First-principles data

crystal & space group & functional & remark & result & experimental value \\
\hline
TlTaS3 & Pnma & vdW-DF2 & - & atomic volume 26.3 A^3/atom & volume 22.97 Å³/atom (diffraction) \\
Cu2CoSnS4 & I-42m & GGA-PBE & without LO-TO splitting & highest-frequency Γ mode without LO–TO splitting 314 cm-1 & - \\
Tl3PS4 & Pnma, orthorhombic & OFR2 & - & atomic volume 26.5 A^3/atom & volume 26.53 Å³/atom (diffraction) \\
GdNi & Cmcm, orthorhombic & HSE06+D3 & - & Gd spin moment 7.12 μ_B; Ni spin moment 0.13 μ_B & ordered moment 0.11 μB (orthorhombic CrB type, for Ni, 25 K, Ni L2) \\